DFT results

crystal; symmetry; case; method; remark; result; experiment
beta-Si3N4; P63/m; +3.38% shear strain between [0001] and [1-100]; r2SCAN meta-GGA; without LO-TO splitting; maximum zone-center phonon frequency (no LO-TO splitting) 1069 cm-1; unstrained Si3N4 (P63/m): highest zone-centre phonon 1047 cm⁻¹ (Raman)
Al2LaSi2; P-3m1, #164; -; PET-MAD-S 1.6 (machine-learned potential); -; E_form -0.5 eV atom⁻¹; -
VIr2Rh; P4/mmm; -1% biaxial strain in the (110) plane; r2SCAN meta-GGA; without LO-TO splitting; maximum zone-center phonon frequency (no LO-TO splitting) 234 cm-1; -
Al4InPAs4; R3m, #160; -1.5% uniaxial strain parallel to [0001]; r2SCAN meta-GGA; -; "energy difference ΔE with respect to the unstrained lattice 2.226 meV/atom; applied uniaxial stress (σ > 0 for tension) -2.026 GPa"; -
AgGaTe2; P3m1; -; revTPSS; -; density of states N(E) averaged over approximately EF ± 0.2 eV 0.678 states/eV per atom; -
Ag3LiNa2C6; R32, #155; uniaxial strain ∥ [11-20]: +2.25%, transverse dimensions constant; DD-RSH-CAM; -; calculated band-gap energy 4.5 eV; -
Ca3Sr3As4P2; P-62m; -; PET-OMAD-S (machine-learned potential); -; E_form -1.1 eV atom⁻¹; -
Ta2CSe2; C2/m, #12; -; r²SCAN+D3(BJ); -; mean atomic volume 17 A^3/atom; -
CaSrOTe; P63mc, #186; -; r2SCAN meta-GGA; -; effective mass of electrons 0.38 m_0; -
SnTiO4; I41md, #109; -; rigid-ion Morse (force field); -; "highest zone-center phonon frequency of the computed cell 896.3 cm-1; mixing energy relative to SnO2 and TiO2 in the P42/mnm structure 10.70 meV/atom"; -
WSi; P213, #198; -; OFR2; -; calculated band-gap energy 0.0 eV; -
CaHN; I4mm; -; r2SCAN meta-GGA; -; E_form -0.9 eV atom⁻¹; -
TiGaSi; Cmcm; -; PET-OMAD-S (machine-learned potential); without LO-TO splitting; maximum zone-center phonon frequency (no LO-TO splitting) 407 cm-1; -
AuKSeS; Pmc21, #26; -; DFT-LDA; -; orientationally averaged effective hole mass (harmonic average) 1.813 m_0; -
GaAl2P3; Imm2; +2% biaxial strain in the (001) plane; r2SCAN meta-GGA; -; mean atomic volume 21 A^3/atom; -
Al4Co; R-3m, #166; -; PET-OMat-S (machine-learned potential); -; E_form -0.1 eV atom⁻¹; Al4Co (γ): formation enthalpy -161 kJ/mol